Computed values

| compound | symmetry | case | functional | result | experimental value |
|---|---|---|---|---|---|
| cubic perovskite SrSiO3 | - | uniaxially strained by -1.6% along [110] | rigid-ion Morse (force field) | volume 10.4 Å³ per atom | unstrained SrSiO3 (C2/c): volume = 14.87 Å³/atom (293 K, diffraction) |
| rhombohedral CaNiCu2 | R3m, no. 160 | - | HISS | calculated band gap 0.00 eV | - |
| tetragonal Y6Pd2LiHg3 | I4mm, no. 107 | - | r²SCAN+SOC | formation energy -0.66 eV per atom | - |
| InAlPSb | R3m | -3.6% biaxial strain in the (0001) plane | PET-MAD-S 1.6 (machine-learned potential) | energy relative to the unstrained cell 23.92 meV/atom; mean in-plane stress, positive in tension -4.069 GPa | - |
| hexagonal GdCo3Pt2 | P6/mmm, no. 191 | - | GGA-PBEsol | volume 15.3 Å³ per atom | - |
| rhombohedral Ir2TiAl4 | R-3m, no. 166 | using the Ir2CuAl4 cell parameters | r²SCAN+rVV10+SOC | density of states within about 0.2 eV of the Fermi level 0.288 states/eV per atom | - |
| orthorhombic MgCd2Sc6Zn3 | Cmmm, no. 65 | - | PET-MAD-S 1.6 (machine-learned potential) | shear modulus (Hill average) 38.52 GPa; Young's modulus (Hill average) 97.32 GPa; highest zone-centre vibration of the computed cell 263.7 cm⁻¹; energy of mixing from MgSc2Zn and CdSc2Zn in the P4/mmm structure -5.665 meV/atom; Poisson's ratio (Hill average) 0.263; longitudinal speed of sound in a polycrystal 4.966 km/s | - |
| RbInPH | P63mc | - | PET-OMAD-S+D3(BJ) (machine-learned potential) | formation energy -0.32 eV per atom | - |